Calculated properties

crystal & symmetry & measured & method & bulk modulus [GPa] \\
\hline
Ag (elemental silver) & - & bulk modulus 100 GPa (fcc, commercial purity) & PET-MAD, Reuss's bound at 300 K, on a structure that the potential relaxed and DFT didn't & 78 \\
AlN (aluminum nitride) & - & bulk modulus 210.4 GPa (wurtzite, derived from measured elastic constants) & RPBE & 186 \\
skutterudite LaRu$_4$Sb$_{12}$ & - & bulk modulus 98 GPa & DFT-r2SCAN & 101 \\
cubic ThO$_2$ (thoria) & Fm-3m & bulk modulus 193 GPa (single crystal, 298 K, from ultrasonic single-crystal constants) & LAK & 189 \\
hexagonal Be$_3$Al$_2$Si$_6$O$_{18}$ (beryllium aluminum silicate) & P6/mcc & bulk modulus 181 GPa (beryl, single crystal, 298 K, adiabatic) & vdW-DF2 & 163 \\
cubic yttria & Ia-3 & bulk modulus 147 GPa (C-type cubic bixbyite, powder, high-pressure XRD) & revPBE & 131 \\
rhombohedral Bi2Se3 & R-3m & bulk modulus 32.9 GPa (powder, equation-of-state fit) & r2SCANh & 25 \\
tetragonal BiCuOSe (bismuth copper oxyselenide) & P4/nmm & bulk modulus 83 GPa (powder, synchrotron XRD in diamond anvil cell) & r2SCAN+D3 & 92 \\